When CuAlO2 (R-3m) is measured, the bulk modulus is 200 GPa (high-pressure X-ray diffraction). With PET-OMat-S (machine-learned potential), we obtain for delafossite CuAlO2 (space group #166) an incompressibility of 166 GPa.
With PET-OMat-S+D3(BJ) (machine-learned potential), we obtain for trigonal Hg3SeTe2 (space group #156) an incompressibility of 41 GPa.
Experimentally, CuSbS2 (Pnma) has a bulk modulus of 49 GPa (single crystal, synchrotron single-crystal XRD in neon). With PET-MAD-S 1.6 (machine-learned potential), we obtain for monoclinic CuSbS2 (space group #12) an incompressibility of 67 GPa.
Calculations on cubic ordered PbS0.5Se0.5 (space group #227) with PET-MAD-S 1.6 (machine-learned potential) yield an incompressibility of 52 GPa.
With PBE, we obtain for rhombohedral Na2Sn2O3 (space group #166) an incompressibility of 36 GPa.
With SevenNet-0 (machine-learned potential), we obtain for hexagonal Sc2LuAlO6 (space group #187) an incompressibility of 166 GPa.
Calculations on cubic Co3Fe (space group #221) with SevenNet-0 (machine-learned potential) yield an incompressibility of 200 GPa.
With PET-OMat-S (machine-learned potential), we obtain for tetragonal CrFeN2 (space group #115) an incompressibility of 198 GPa.
With PET-OMat-S (machine-learned potential), we obtain for orthorhombic LiLaGeP2 (space group #47) an incompressibility of 62 GPa.
Calculations on trigonal LiInS2 (space group #156) with MACE-MPA-0 (machine-learned potential) yield an incompressibility of 34 GPa.
Calculations on CdZnS2 (space group P3m1) with PBE+D3(BJ) yield an incompressibility of 69 GPa.
With MACE-MPA-0 (machine-learned potential), we obtain for orthorhombic Na2MgSiO4 (space group #20) an incompressibility of 68 GPa.
With PBEsol, we obtain for cubic BiO2 (space group #225) an incompressibility of 154 GPa.
Measurements on InSe (3-layer polytype, R3m) find a bulk modulus of 24 GPa (single crystal, single-crystal X-ray diffraction under pressure). Calculations on beta-InSe with PBE+D3 yield an incompressibility of 27 GPa.
With SevenNet-0 (machine-learned potential), we obtain for cubic FeCoNi2 (space group #216) an incompressibility of 135 GPa.
With PET-MAD-S 1.6+D3(BJ) (machine-learned potential), we obtain for Ga4AlSb5 (space group I-4) an incompressibility of 52 GPa.